Calculated properties

Hf2 O6 Ti1 (#136) was studied in DFT-HSE06, where its calculated energy gap equals 4.31 eV.
chalcopyrite magnesium germanium arsenide was studied in DD-r2SCANH with spin-orbit coupling, where its calculated energy gap equals 1.59 eV.
Within GW (G₀W₀@r2SCAN), Ba2HfS4 (I4/mmm) (start: r²SCAN) is found to have a calculated energy gap of 2.07 eV.
Within DFT-r2SCAN, Cs8Hg7CrH8F48 (Cm) is found to have a calculated energy gap of 0.00 eV.
Within r2SCAN+rVV10, Hg2 Se4 Sn1 (#82) is found to have a calculated energy gap of 0.56 eV.
Within r2SCAN+rVV10, Ba1 Ge7 P12 (#148) is found to have a calculated energy gap of 1.29 eV. In the lab, it shows a band gap of 1.6 eV (powder, diffuse reflectance).
S1 Sb2 Se2 (#62) was studied in DFT-HSE06, where its calculated energy gap equals 1.39 eV. In experiments on S1 Sb2 Se2 (alloy, Pnma), the band gap is 1.25 eV (nanostructure, optical absorption).
Within DFT-r2SCAN, Al1 In2 Zr3 (#123) is found to have a calculated energy gap of 0.00 eV.
Al15 Cr1 O32 Zn8 (#166) was studied in r2SCANh, where its calculated energy gap equals 5.04 eV.
Ca4 S3 Te1 (#221) was studied in DFT-HSE06, where its calculated energy gap equals 3.03 eV.
Within DFT-HSE06, Ga1 O3 Si1 (#88) is found to have a calculated energy gap of 4.38 eV.
Fe15 P64 Ru1 (#5) was studied in DFT-HSE06, where its calculated energy gap equals 1.81 eV.